First-principles data

formula, symmetry, case, theory, result, measured
BiOI, R-3m, -, r²SCAN+D4, cell volume per atom 26 Å³/atom, "BiOI (P4/nmm): volume 24.34 Å³/atom (295 K, diffraction)"
magnesium nickel oxide (Mg3NiO4), P4/m, -, r²SCAN+U, bulk modulus B0 100 GPa, -
holmium protactinium oxide (HoPaO4), R-3m, -, DFT-r2SCAN, bulk modulus B0 207 GPa, -
strontium tantalum oxide (SrTa2O6), Pbcn, (310) facet, DFT-r2SCAN, surface energy γ 1.1 J m-2, -
ZrOsIrAl intermetallic, F-43m, -, DFT-r2SCAN, rigidity modulus 125 GPa; elastic modulus 317 GPa, -
cesium niobium oxide (CsNbO3), P4mm, -, DFT-HSE06, calculated band gap 3.0 eV, -
MgAgAs-type LuPtSb, -, -, DFT-r2SCAN, formation energy -1.3 eV/atom, -
BaThNb4Si4C2, P4/mmm, -, DFT-r2SCAN, crystal density 6.69 g/cm3; formation energy with respect to competing phases 114 meV per atom; atomisation energy per atom 6.19 eV/atom; Fermi-level density of states 0.44 per eV per atom, -
InAs3O6, P21, -, DFT-HSE06, formation energy -1.2 eV/atom, -
Ti4NiCd4 intermetallic, I4/mmm, -, DFT-r2SCAN, cell volume per atom 18 Å³/atom, -
Al2SF4, P42/n, (112) surface, DFT-r2SCAN, surface energy γ 0.6 J m-2, -
potassium lutetium copper selenide (KLu2CuSe4), Cmcm, -, r²SCAN+rVV10, crystal density 6.59 g/cm3; formation energy with respect to competing phases -6 meV per atom; atomisation energy per atom 4.80 eV/atom, -
cerium copper zirconium oxide (Ce6Cu2ZrO16), Fddd, -, r²SCAN+U, bulk modulus B0 162 GPa, -
TlIn2Ga2O6(AsO4), P-1, -, r²SCAN+rVV10, cell volume per atom 13 Å³/atom, -
scandium molybdenum oxide (ScMoO4), Pbcn, -, "a search for hops corrected in HSE06 (with a learned potential, which alone relaxed some or all structures)", HSE06 3D percolation barrier for interstitial H migration 1.02 eV, -
rhenium ruthenium phosphide (ReRuP), Pnma, -, DFT-r2SCAN, formation energy -0.3 eV/atom, -